Q: What does PBE0@PBE give for the (010) surface of InGa2AlP4 (Cm) (5.9 Å film)?
A: The ionization energy is 6.23 eV.

Task: estimate the HSE result for AlB3N4(11-20) surface (P3m1, #156) (t_film = 5.4 Å).
Answer: ionization energy 6.31 eV

Experiment gives GaS (P63/mmc) an ionisation energy of 6.5 eV.
Task: estimate the r²SCAN+D3(BJ) result for a sheet of GaS (P63mc) (2 layers).
Answer: ionization energy 6.21 eV

Task: estimate the PBE+D3(BJ) result for a 2D slab of monoclinic InSe (C2/m, #12) (2-layer-thick film).
Answer: ionization energy 5.46 eV

Task: estimate the PBE+D3 result for a 2D slab of GaIn5Se6 (Cm, #8) (1 layer thick) (remark: doubtful).
Answer: ionization energy 6.00 eV

Task: estimate the DFT-LDA result for BiTlCl4(0 1 0) surface (Cmmm, #65) (t_film = 5.1 Å).
Answer: ionization energy 6.65 eV

When the (110) surface of TiO2 (P42/mnm) is measured, the ionisation energy is 8.2 eV ((110) face).
Task: estimate the r²SCAN result for the (110) surface of rutile TiO2 (P42/mnm) (13.0 Å film).
Answer: ionization energy 7.71 eV

Task: estimate the PBE+D3(BJ) result for a sheet of tolbachite (CuCl2) (C2/m) (2 layers).
Answer: ionization energy 6.59 eV

Task: estimate the PBE0@PBE result for Zn2Li3SbO6(0 1 0) surface (C2/m, #12) (t_film = 4.6 Å).
Answer: ionization energy 7.25 eV

Task: estimate the HSE06@PBE result for a 2D slab of PtSnS4 (P2/m, #10) (2-layer-thick film).
Answer: ionization energy 6.71 eV

Task: estimate the r²SCAN+rVV10 result for a 2D slab of GeBiSbTe4 (R3m, #160) (2-layer-thick film) (remark: doubtful).
Answer: ionization energy 4.86 eV

Task: estimate the HSE result for Al2AsBi(11-20) surface (R3m, #160) (t_film = 8.4 Å).
Answer: ionization energy 5.00 eV